First-principles data

Measurements on unstrained Ga2O3 (C2/m) find a volume of 10.44 Å³/atom (273 K, diffraction). r2SCAN+rVV10 predicts that Ga2O3 (Pbcn, no. 60) (ε_[001] = -2%, uniaxial) has a volume of 9 Å3/atom.